Within PBEsol, a Ca$_2$BN$_2$Cl(001) slab in Pnma (d$_{slab}$ = 13.4 Å) is found to have a calculated band gap E$_g$ of 0.18 eV. When bulk Ca2BN2Cl (Pnma) is measured, the band gap is 3.99 eV (powder, diffuse reflectance).